First-principles data

| Formula | Symmetry | System | Theory | Remark | Result | experiment |
|---|---|---|---|---|---|---|
| WN | No. 186 | (10-10)-oriented surface, 7.5 Å thick layer | AM05 | doubtful: the cells may differ in a second way, such as a distortion that only some of them made, so their differences needn't come from the stated change | electron work function 4.25 eV | WN (phase not stated): work function = 5 eV (capacitor top electrode material) |
| IrNiSi2 | Pmm2 | - | SevenNet-0 (machine-learned potential) | - | ΔE<sub>f</sub> -0.57 eV/atom | - |
| MoTe<sub>2</sub> | No. 11 | - | PBE+rVV10L | doubtful: it includes the strain energy of another functional's geometry | ΔE<sub>f</sub> -0.23 eV/atom | formation enthalpy = -84 kJ/mol (powder, 298.15 K, quoted from O'Hare and Hope) |
| Sb<sub>2</sub>S<sub>3</sub> | No. 62 | free-standing 2D crystal, 1L | SevenNet-l3i5+D3(BJ) (machine-learned potential) | - | energy of cleavage 0.56 J/m^2 | - |
| cubic NbC | - | vanadium substitutional on niobium, site fraction 1/16 | GGA-PBEsol | - | substitution energy 0.64 eV | - |
| Hf<sub>2</sub>Ti<sub>3</sub>CN<sub>4</sub> | No. 160 | neutral nitrogen self-interstitial (N<sub>i</sub>), 40 atoms/cell | GGA-PBEsol | - | DOS near E<sub>F</sub> (about ±0.4 eV) 0.334 states/eV per atom | - |
| RuNi<sub>2</sub>Si<sub>6</sub> | No. 71 | (001)-oriented surface, 17.5 Å thick layer | GGA-PBE | - | DOS near E<sub>F</sub> (about ±0.2 eV) 0.405 states/eV per atom | - |
| CuAu-ordered Ga<sub>2</sub>PAs | - | neutral vacancy on the arsenic sublattice (V<sub>As</sub>), 32 atoms/cell | rSCAN | doubtful: the moment doesn't fit the electron count, so bands are partly filled on this k-mesh | total spin moment per cell 0.852 μ_B; highest spin magnetic moment among all atomic sites 0.044 μ_B | - |
| hP12-WB<sub>2</sub> | - | tantalum substitutional on tungsten (Ta<sub>W</sub>), 6.25% Ta-doped | RPBE | - | DOS near E<sub>F</sub> (about ±0.4 eV) 0.278 states/eV per atom | - |
| ScTaRu2Si2 | Pmn21 | (100) surface, 8.0 Å film | GGA-PBE | - | mean NN distance 2.475 Å; geometric slab thickness excluding atomic radii 6.173 Å; minimum interatomic distance 2.336 Å | - |
| WMoS<sub>4</sub> | No. 164 | neutral molybdenum antisite on the tungsten site (Mo<sub>W</sub>), 48-atom cell, chemical potentials of the pure elements | MACE-MPA-0+D3(BJ) (machine-learned potential) | - | E<sub>f</sub> -0.12 eV | - |
| Ga6AsP4N | P1 | - | GGA-PBE | - | mean nearest-neighbour (NN) distance of arsenic for a coordination number of 4 2.430 Å | - |
| α-Sn | Fd-3m | (110) surface, 9.5 Å film, hydrogen-capped | DFT-LDA | - | electron affinity (EA) 4.10 eV | - |
| Ti<sub>3</sub>VO<sub>8</sub> | No. 65 | neutral hydrogen interstitial (H<sub>i</sub>), 24 atoms/cell | r²SCAN | - | DOS near E<sub>F</sub> (about ±0.4 eV) 0.183 states/eV per atom; total spin moment per cell 3 μ_B; highest spin magnetic moment among all atomic sites 1.040 μ_B | - |
| KAuF<sub>4</sub> | No. 140 | selenium substitutional on fluorine (Se<sub>F</sub>), site fraction 1/16 | rSCAN | - | calculated E<sub>gap</sub> (HOMO-LUMO) 0.805 eV | - |
| phi-AgIn<sub>2</sub> | - | (101)-oriented surface, 8.9 Å thick layer | PET-MAD-S 1.6 (machine-learned potential) | - | surface formation energy 0.56 J/m^2 | - |
| TiWNi<sub>4</sub> | No. 12 | (100)-oriented surface, 11.6 Å thick layer | revPBE | - | DOS near E<sub>F</sub> (about ±0.2 eV) 0.914 states/eV per atom | - |
| tiemannite (HgSe) | - | (110)-oriented surface, 11.1 Å thick layer | HSE | - | electron affinity (EA) 4.87 eV | - |
| In<sub>4</sub>Sb<sub>3</sub>As | No. 215 | - | revTPSS | - | calculated E<sub>gap</sub> (HOMO-LUMO) 0.000 eV | - |
| MgTe | F-43m | (110) surface, 16.1 Å film | PBE+D3 | - | VBM depth below vacuum 5.06 eV | - |
| LiRh<sub>2</sub>As | No. 225 | - | GGA-PBEsol | - | calculated band gap 0.00 eV | - |
| B1 YN | - | (001)-oriented surface, 12.3 Å thick layer | HSE06@PBE | - | electron affinity (EA) 2.57 eV | - |
| BaZnO<sub>2</sub> | No. 152 | - | GGA-PBE | - | ΔE<sub>f</sub> -2.02 eV/atom | - |
| orthorhombic CrVO4 | Cmcm | (110) surface, 13.8 Å film | GGA-PBE | - | VBM depth below vacuum 4.62 eV | - |